Computed values

With MACE-MPA-0 (machine-learned potential), we obtain for VTiHf$_2$N$_4$ (P2/m, monoclinic) a bulk modulus of 233 GPa.
With PET-OMat-S (machine-learned potential), we obtain for WSiC$_2$ (P6$_3$mc, hexagonal) a volume of 11.7 Å³ per atom.
Calculations on Ga$_3$InTeSe$_3$ (P3m1, trigonal) (-2.4% biaxial strain in the (0001) plane, other dimensions held) with PBE0@PBE yield a calculated band gap of 2.11 eV.
With GGA-PBEsol, we obtain for SnZrHf$_2$O$_8$ (C2/m, monoclinic) a mean distance from the Sn site to its 8 nearest neighbours of 2.190 Å.
With GFN1-xTB (tight binding), we obtain for InGaN2 (R3m) (-3.6% biaxial strain in the (0001) plane) an energy relative to the unstrained cell of 20.42 meV/atom and a mean in-plane stress, positive in tension of -6.433 GPa.
Calculations on PbGeSSe (R3m, rhombohedral) with MACE-MPA-0 (machine-learned potential) (remark: without LO-TO splitting) yield a highest zone-center phonon of 192 cm⁻¹.
Calculations on wurtzite SiC (+1.5% biaxial strain in the (0001) plane) with PBE0@PBE yield a calculated band gap of 3.95 eV. In the lab, unstrained SiC (2H, P63mc) shows a band gap of 3.3 eV (indirect).
Calculations on MnS (P6$_3$/mmc, hexagonal) with DFT-LDA (remark: not the ground state; doubtful) yield a mean Fermi velocity of 3.623 10⁵ m/s.
Calculations on Zn6SeTe5 (P3m1) with GGA-PBEsol yield a calculated band gap of 0.73 eV.
With MACE-MPA-0 (machine-learned potential), we obtain for Co$_{10}$B$_4$CTe (I422, tetragonal) a volume of 9.3 Å³ per atom.
Calculations on Bi$_2$Na$_2$S$_3$Se (Imm2, orthorhombic) with GGA-PBE yield a formation energy of -0.71 eV per atom.
With PBE+D3(BJ), we obtain for fluorite-type SrCl$_2$ (started as fluorite) a volume of 28.4 Å³ per atom. In experiments on it, the volume is 28.23 Å³/atom (diffraction).
Calculations on InGaAs2 (Cm) with MACE-MPA-0 (machine-learned potential) yield a volume of 26.8 Å³ per atom.
With GGA-PBE, we obtain for murdochite-type MnNi$_6$O$_8$ (remark: not the ground state) a lattice constant a of 8.394 Å, a density of 6.009 g/cm³ and a mean distance to the nearest neighbour of 2.012 Å. When it is measured, a = 8.306 Å (cubic, powder X-ray diffraction).
Calculations on Ni$_4$YSi$_2$ (P4$_2$/mnm, tetragonal) with GGA-PBE yield a formation energy of -0.67 eV per atom.
With MACE-MPA-0 (machine-learned potential), we obtain for Al$_8$P$_3$NAs$_4$ (R3m, rhombohedral) a formation energy of -0.54 eV per atom.
With vdW-DF-cx, we obtain for MgGeO$_2$ (P4/nmm, tetragonal) a formation energy of -1.73 eV per atom.
With PET-MAD-S 1.6+D3(BJ) (machine-learned potential), we obtain for Be$_3$CS (P3m1, trigonal) (-2.4% biaxial strain in the (0001) plane) (remark: doubtful: it relaxed to a cell whose proportions differ from the given one's by over 8%) an energy relative to the unstrained cell of 15.47 meV/atom and a mean in-plane stress, positive in tension of -9.539 GPa.
With rigid-ion Morse (force field), we obtain for rock-salt BaO (Fm-3m) a bulk modulus of 57 GPa. In experiments on BaO (Fm-3m), the bulk modulus is 69 GPa (NaCl type, mean cation polyhedral modulus, equals crystal's by symmetry).
With PET-OMAD-S (machine-learned potential), we obtain for ReWO$_6$ (P4/mbm, tetragonal) a lowest optical phonon at the zone centre (negative if imaginary) of 37.07 cm⁻¹.
With EAM (force field), we obtain for Co$_6$TaAl (P4/mmm, tetragonal) a bulk modulus of 168 GPa.
With r²SCAN, we obtain for Al$_4$C$_2$Ge (R3m, rhombohedral) (at 9 GPa) a volume of 13.2 Å³ per atom.
With r²SCAN, we obtain for NbTa$_2$K$_3$O$_9$ (P4/mmm, tetragonal) a volume of 12.7 Å³ per atom.
Calculations on Al$_4$InSc$_3$N$_8$ (R-3m, rhombohedral) with PET-MAD-S 1.6+D3(BJ) (machine-learned potential) yield a lowest optical phonon at the zone centre (negative if imaginary) of 172.2 cm⁻¹.